Simulation summary

## Sr3Zn2Ga3 [Cmcm]
r2SCAN results
bulk elastic modulus: 33 GPa

## ordered CaHg0.5Zn0.5S2 [I-4]
r2SCAN results
theoretical E_g: 2.5 eV

## Sm2PbTe [I41/amd]
r2SCAN+rVV10 results
enthalpy of formation: -1.3 eV per atom

## CaCr4C4 [I4/m], (120) surface
r2SCAN results
specific surface energy: 1.8 J/m2

## (110) Pd7Te surface [Fm-3m]
r2SCAN+rVV10 results
specific surface energy: 1.7 J/m2

## ordered CdSe0.75S0.25 [R3m]
r2SCAN results
density ρ: 5.34 g/cm3
E_compound − E_competing phases: 7 meV/atom
E_coh: 2.62 eV per atom

## W2BeB [Amm2]
r2SCAN results
density ρ: 14.90 g/cm3
E_compound − E_competing phases: -52 meV/atom
E_coh: 6.86 eV per atom
Fermi-level density of states: 0.37 per eV per atom

## Ruddlesden–Popper Sr4V3O10
r2SCAN results
lowest of the three principal plasma energies: 0.28 eV
intermediate-to-maximum principal plasma frequency ratio: 1
fraction of incident solar radiation absorbed by a flat surface: 68 %
light transmittance τ_v of a layer of thickness 10 nm under daylight illumination: 93 %
−ε_1/ε_2 at 633 nm: 0.00
633 nm reflectivity: 11 %

## Sr6In2N [Fm-3m]
r2SCAN results
atomic volume: 34 Å³ per atom

## LuAl3C3 [P63/mmc]
r2SCAN+rVV10 results
enthalpy of formation: -0.5 eV per atom

## TiFeSb [F-43m]
vdW-DF-cx results
enthalpy of formation: -0.4 eV per atom

## ZrGeTe4 [Cmc21]
HSE06 results
theoretical E_g: 0.7 eV
experiment: band gap 0.5 eV (photoresponse onset)

## HfZr3N4 [R-3m]
revTPSS results
atomic volume: 12 Å³ per atom

## Mg2Te3O8 [C2/c]
HSE06 results
theoretical smallest direct gap: 4.96 eV
density ρ: 4.84 g/cm3
E_compound − E_competing phases: -28 meV/atom

## Heusler MgNi2Sb
r2SCAN+rVV10 results
net magnetization: 0.0 μB/atom

## Hf2ZrC2 [R-3m]
r2SCAN results
net magnetization: 0.0 μB/atom